Task: estimate the OFR2 result for α-NaSbS2.
Answer: ΔHf -0.73 eV/atom

Q: What does MS2 give for full-Heusler Ni2ZrSn?
A: The lattice parameter a is 6.266 Å.
In the lab, it shows a = 6.276 Å (diffraction).

Q: What does vdW-DF2 give for K2SO4 (Pnma)?
A: The bulk modulus B is 34 GPa.

Task: estimate the HSE06+D3 result for trigonal Ba3NiTa2O9 (P-3m1).
Answer: lattice parameter a 5.701 Å and cell length c 7.017 Å
Measurements on it find a = 5.755, c = 7.075 Å (diffraction).

Task: estimate the r2SCAN0 result for orthorhombic LuNiSi3 (Cmmm).
Answer: lattice parameter a 3.863 Å, unit-cell parameter b 20.669 Å and cell length c 3.872 Å

Q: What does MS2 give for chalcopyrite AgGaS2 (I-42d)?
A: The stiffness matrix element C33 is 77.1 GPa, the stiffness matrix element C44 is 17.0 GPa and the stiffness matrix element C66 is 32.0 GPa.
In experiments on it, the C33 is 75.8 GPa (tetragonal, single crystal, 298 K), the C44 is 24.1 GPa (chalcopyrite, Brillouin scattering) and the C66 is 30.8 GPa (chalcopyrite, Brillouin scattering).

Task: estimate the r2SCAN+rVV10 result for chalcopyrite AgGaSe2 (I-42d).
Answer: bulk modulus B 60 GPa
When it is measured, the bulk modulus is 65 GPa (chalcopyrite).

Task: estimate the r2SCAN+rVV10 result for rhombohedral Na3Li(SO4)2·6H2O (R3c).
Answer: stiffness matrix element C33 62.3 GPa, stiffness matrix element C44 15.3 GPa and stiffness matrix element C66 17.6 GPa

Q: What does RPA give for cubic NbC (r²SCAN-relaxed geometry)?
A: The ΔHf is -0.66 eV/atom.
In the lab, it shows a formation enthalpy of -138.9 kJ/mol (298 K).

Task: estimate the LC-ωPBE result for trigonal Pd3P2S8 (P-3m1) (cell and ions relaxed in r2SCAN+rVV10).
Answer: computed band-gap energy 7.60 eV
Measurements on it find an optical gap of 2.2 eV (trigonal, approximate).

Task: estimate the BLYP result for Pd2HfIn (Fm-3m).
Answer: ΔHf -0.61 eV/atom

Task: estimate the BEEF-vdW result for Cr2GeC MAX phase.
Answer: bulk modulus B 170 GPa
Experiment gives it a bulk modulus of 182 GPa (compression to 50 GPa).

Q: What does OFR2 give for trigonal FeBr2 (P-3m1)?
A: The mean atomic volume is 25.0 Å^3/atom.
As measured, it has a volume of 25.63 Å³/atom (293 K, diffraction).

Q: What does rVV10 give for chalcopyrite CdSnAs2?
A: The lattice parameter a is 6.245 Å and the cell length c is 12.255 Å.
Experimentally, it has a = 6.094, c = 11.918 Å (chalcopyrite, x-ray diffraction).

Q: What does r2SCAN+rVV10 give for monoclinic Cu6Sn5?
A: The lattice parameter a is 10.932 Å, the unit-cell parameter b is 7.240 Å, the cell length c is 9.783 Å and the unit-cell angle β is 98.59 °.
In experiments on it, a = 11.022, b = 7.282, c = 9.827 Å (on the paper's own axes).

Q: What does r2SCAN+D3 give for tetragonal CsAuBr3 perovskite?
A: The mean atomic volume is 33.7 Å^3/atom.

Task: estimate the B3LYP result for orthorhombic HgCl2 (Pnma) (remark: it relaxed far from the starting structure).
Answer: computed band-gap energy 4.73 eV
Experimentally, it has a band gap of 4.4 eV.

Task: estimate the QSGW with the vertex result for cubic CsCaCl3 (cell and ions relaxed in r2SCAN+rVV10).
Answer: computed band-gap energy 8.95 eV

Q: What does HSEsol give for LaV2Al20 (Fd-3m)?
A: The Debye temperature is 573 K.
When it is measured, the Debye temperature is 525 K (CeCr2Al20-type cubic, ceramic, calorimetric, heat capacity).

Task: estimate the r²SCAN result for skutterudite IrSb3.
Answer: ΔHf -0.40 eV/atom
In experiments on it, the formation enthalpy is -182 kJ/mol (powder, high-temperature direct synthesis calorimetry).

Q: What does HSE06, corrected for spin-orbit coupling give for tetragonal RbPb2Br5 (I4/mcm)?
A: The computed minimum direct band gap is 3.52 eV.
In the lab, it shows an optical gap of 3.36 eV (tetragonal (NH4)Pb2Br5 type, powder, 300 K, diffuse reflectance UV-Vis).

Task: estimate the GGA-PBEsol result for huntite-type GdFe3(BO3)4.
Answer: ΔHf -2.12 eV/atom

Task: estimate the r²SCAN result for strontianite (SrCO3) (Pnma).
Answer: bulk modulus B 65 GPa
Experiment gives SrCO3 (Pnma) a bulk modulus of 59 GPa (strontianite (aragonite type), single crystal, 298 K, adiabatic, aggregate from single-crystal stiffnesses, Brillouin spectroscopy).

Q: What does DD-RSH-CAM with spin-orbit coupling give for BaCuSeF (P4/nmm) (on the r2SCAN structure)?
A: The computed band-gap energy is 3.32 eV.
As measured, it has a band gap of 3.0 eV (P4/nmm, 298 K, bulk, undoped).